First-principles data

Calculations on Na5Mg3Mn2Se10 (C2/m) (metal: Na) with r2SCAN yield a reduction potential vs. Na of 1.96 V, a Na capacity of the first reduction step of 25 mAh/g, an oxidation potential vs. Na metal of 1.96 V and a specific capacity for sodium removal in the first oxidation step of 37 mAh/g.
With r2SCAN, we obtain for Na<sub>2</sub>MnSO<sub>4</sub>F<sub>2</sub> (C2/c) a ΔE<sub>f</sub> of -2.24 eV atom⁻¹.
With r²SCANh, we obtain for CsAs<sub>3</sub>O<sub>4</sub>Cl<sub>2</sub> (P1) a ΔE<sub>f</sub> of -1.35 eV atom⁻¹.
Calculations on Ta3Nb5N12 (Pm) with r2SCAN yield an average volume per atom of 10.0 A^3/atom.
Calculations on EuBa<sub>6</sub>Te<sub>7</sub> (R-3) with PBE yield a density ρ of 5.18 g/cc, a decomposition energy (negative if stable) of 11 meV atom⁻¹ and an E<sub>coh</sub> of 3.94 eV atom⁻¹.
With HSE06, we obtain for Li2CdHfS4 (Pmn21) a ΔE<sub>f</sub> of -1.35 eV atom⁻¹.
Calculations on ZrNiAl (P-62m) with PBE yield a ΔE<sub>f</sub> of -0.66 eV atom⁻¹.
With r2SCAN, we obtain for Li<sub>4</sub>RbBr<sub>5</sub> (I-4) a density ρ of 2.94 g/cc and an E<sub>coh</sub> of 3.12 eV atom⁻¹.
Calculations on Ca2VN3 (Cmc21) with PBE yield a density ρ of 3.14 g/cc, a decomposition energy (negative if stable) of 37 meV atom⁻¹ and an E<sub>coh</sub> of 5.32 eV atom⁻¹.
With r²SCAN+rVV10, we obtain for YCI (C2/m) an average volume per atom of 24.5 A^3/atom. Measurements on YCI (C2/m) find a volume of 24.03 Å³/atom (diffraction).
Calculations on CuAgO<sub>2</sub> (R3) with r2SCAN yield a density ρ of 5.91 g/cc, a decomposition energy (negative if stable) of 76 meV atom⁻¹, an E<sub>coh</sub> of 3.55 eV atom⁻¹ and an electronic density of states at the Fermi level N(E<sub>F</sub>) of 0.16 per eV per atom.
With r²SCANh, we obtain for SbTeI (C2/m) an average volume per atom of 37.7 A^3/atom. As measured, it has a volume of 34.63 Å³/atom (diffraction).
With HSE06, we obtain for MnCoS<sub>2</sub> (I-42d) a calculated band gap E<sub>g</sub> of 2.37 eV.
Calculations on TaCsSe<sub>3</sub> (P6<sub>3</sub>mc) with HSEsol yield a total magnetic moment per atom of 0.00 Bohr magnetons per atom.
With HSEsol, we obtain for Cs2HgZnF6 (Fm-3m) a ΔE<sub>f</sub> of -2.39 eV atom⁻¹.
With optB86b-vdW, we obtain for Pt<sub>4</sub>SbTe<sub>7</sub> (P3m1) a density ρ of 9.97 g/cc, a decomposition energy (negative if stable) of 5 meV atom⁻¹ and an electronic density of states at the Fermi level N(E<sub>F</sub>) of 0.27 per eV per atom.